Calculated properties

[LAK] WRu2Ni (P4/mmm): mean density of states in a window of roughly ±0.2 eV centred on E_F = 0.497 states/eV per atom, mean carrier speed at the Fermi energy = 5.129 10⁵ m/s
[PBEsol+DMFT] tetragonal SRO327, [110]–[001] shear strain: +5.4%: maximum dynamically screened moment of a d shell in the paramagnetic state = 1.210 μB, max. instantaneous d moment = 1.839 μB, quasiparticle mass renormalisation = 2.636
[DFT-PBEsol] Ta4Ru5Al (P4/mmm, tetragonal): mean density of states in a window of roughly ±0.2 eV centred on E_F = 0.762 states/eV per atom
[DFT-PBEsol] In3Ga5P5As3 (Pmm2): formation energy from the elements = -0.28 eV per atom
[DFT (LDA)] LiNbRuPb (F-43m): calculated bandgap = 0.49 eV
[rMS-RPBEl] AuPb (P21/m, monoclinic), fixed AuSn cell: mean density of states in a window of roughly ±0.2 eV centred on E_F = 0.366 states/eV per atom, mean carrier speed at the Fermi energy = 9.791 10⁵ m/s
[SevenNet-l3i5 (machine-learned potential)] BaSrCuP2 (Cmc21): bulk modulus K = 40 GPa
[DFT-r2SCAN] ordered Mg0.75Zn0.25O (Cmmm, orthorhombic), fixed Mg3MnO4 cell (remark: doubtful): directional harmonic mean hole mass ⟨1/m_h*⟩⁻¹ = 1.665 m_e
[SevenNet-0 (machine-learned potential)] Mn2IrAl2B2 (Cmmm, orthorhombic) (remark: doubtful: it relaxed to a cell whose proportions differ from the given one's by over 8%; without LO-TO splitting): highest Γ-point phonon frequency = 707 cm-1
[SevenNet-l3i5 (machine-learned potential)] Pd2CuGe (Fm-3m, cubic) (remark: without LO-TO splitting): highest Γ-point phonon frequency = 154 cm-1
[DFT (LDA)] LiSeAsO (Cm, monoclinic): directional harmonic mean hole mass ⟨1/m_h*⟩⁻¹ = 0.159 m_e
[GW (G0W0@PBE)] ordered Mg0.5Zn0.5O (I-42d, tetragonal), +0.75% equibiaxial strain in (001): calculated direct band gap = 3.760 eV; vs measured: Mg0.5Zn0.5O (alloy, P63mc): band gap = 4.5 eV (film)
[MN15-L] MoRh2Co (Cmcm, orthorhombic) (remark: doubtful): mean density of states in a window of roughly ±0.2 eV centred on E_F = 0.590 states/eV per atom, spin polarization near E_F = -4.69 %, maximum spin magnetic moment on a single atom = 1.908 μB
[DFT-PBEsol] Au2CdGeS4 (Pmn21, orthorhombic), -0.8% equibiaxial strain in (100): electron band mass = 0.47 m_e
[DFT-PBEsol] W2MnPtNi2 (P4mm, tetragonal), +1.6% equibiaxial strain in (100): atomic volume = 13.5 Å³ per atom
[r2SCAN+D3(BJ)] CaAuAs (P-6m2): mean density of states in a window of roughly ±0.2 eV centred on E_F = 0.232 states/eV per atom, mean carrier speed at the Fermi energy = 4.460 10⁵ m/s
[DFT-r2SCAN] TiWNiAl5 (P2, monoclinic): mean distance d_avg of the 12 nearest atoms from the W site = 2.743 angstrom
[DFT-HSE06] YGaS3 (Pnma, orthorhombic): calculated bandgap = 2.29 eV
[DFT-r2SCAN] Ti4Pt7Ge6 (Im-3m, cubic), external pressure of 2.5 GPa: lattice parameter a = 8.127 angstrom, calculated density = 12.33 g/cc, average nearest-neighbor distance = 2.615 angstrom, mean distance d_avg of the 12 nearest atoms from the Ti site = 2.894 angstrom
[SCAN] La2Sb (I4/mmm, tetragonal), +3.6% equibiaxial strain in (001): mean density of states in a window of roughly ±0.2 eV centred on E_F = 1.322 states/eV per atom
[PET-MAD-S 1.6 (machine-learned potential)] ordered Zr0.5Ti0.5Ir3 (Fm-3m, cubic), -0.8% uniaxial deformation along [001]: atomic volume = 14.8 Å³ per atom
[DFT-r2SCAN] Pt5Ni (P4/mmm, tetragonal), AFM, alternating (001) planes (remark: doubtful): net magnetization = 0.00 μ_B/atom
[DFT-r2SCAN] cuprous aluminum tetrabromide (I-4, tetragonal): formation energy from the elements = -1.12 eV per atom
[HSE06+D3] molybdenum(VI) fluoride (P-31m, trigonal), external pressure of 2 GPa: calculated bandgap = 5.97 eV